Calculated properties

the study of adsorption in HSE06+D4 (starting from r2SCAN's structures) run on Sc2Ti2N3 (31-1) surface (C2/m) finished: H adsorption energy (HSE06+D4) = -1.08 eV
DFT (r2SCAN) run on C15 HfNi2 (211) surface, non-spin-polarized finished: specific surface energy = 2.34 J/m²
DFT (r2SCAN) run on Ni2P (P-62m) finished: E_form = -0.49 eV/atom [experiment: formation enthalpy -44 kcal/mol (298 K)]
DFT (r2SCAN) run on ZrIn3 (I4/mmm) finished: shear modulus = 55 GPa, E = 135 GPa
r2SCAN+rVV10 run on RbCu2TaSe4 (Ama2) finished: mean atomic volume = 26.1 A^3/atom [experiment: volume 26.66 Å³/atom (diffraction)]
DFT (r2SCAN) run on Y4Se3S (Cmmm) finished: E_form = -2.08 eV/atom
DFT (r2SCAN) run on BiInO4 (I41md) finished: ρ = 8.00 g/cc, E_hull (compound itself excluded from the hull) = 34 meV per atom, crystal binding energy relative to isolated atoms = 3.97 eV/atom
hybrid DFT (HSE06) run on Cu6VWSe8 (F-43m) finished: calculated band gap = 1.21 eV
the study of adsorption in HSE06+D4 (starting from r2SCAN+rVV10's structures) run on Ag3AsSe4 (010) surface (Pmn21) finished: O adsorption energy (HSE06+D4) = 2.53 eV, S adsorption energy (HSE06+D4) = 0.84 eV, HSE06+D4 adsorption energy difference (O minus S) = 1.688 eV
a hydrogen-like model (on r2SCAN+rVV10's band mass) run on Hg5SeS4 (P3m1), interstitial H (remark: a hydrogen-like estimate) finished: energy separation between the deepest defect level and the nearest band edge = 0.01 eV, donor ionisation energy (E_C − E_D) = 0.01 eV
hybrid DFT (HSE06) run on Y2MgSe4 (Fd-3m) finished: mean atomic volume = 28.1 A^3/atom
DFT (r2SCAN) run on Si54O (R-3m), non-spin-polarized finished: E_form = -0.05 eV/atom
DFT (r2SCAN) run on Zr5AlSn3 (P63/mcm) finished: net spin moment = 0.00 μB/atom
DFT (r2SCAN) run on LaGaTe2 (Cmcm) finished: mean atomic volume = 33.4 A^3/atom
r2SCAN+rVV10 run on Cs6OBr4 (11-20) surface (R-3c) finished: ionisation energy = 3.45 eV
DFT (r2SCAN) run on Ti4Ni4Ge7 (110) surface (I4/mmm), non-spin-polarized finished: specific surface energy = 1.54 J/m²